Calculated properties

compound & symmetry & functional & result & measured \\
\hline
orthorhombic Sr2Fe2O5 & Pbcm & SevenNet-0 (machine-learned potential) & atomic volume 14.1 Å³ per atom & Sr2Fe2O5 (Ima2): volume = 13.57 Å³/atom (diffraction) \\
rhombohedral ZnAl4As4S & R3m & HSE06 & computed band gap 2.20 eV & - \\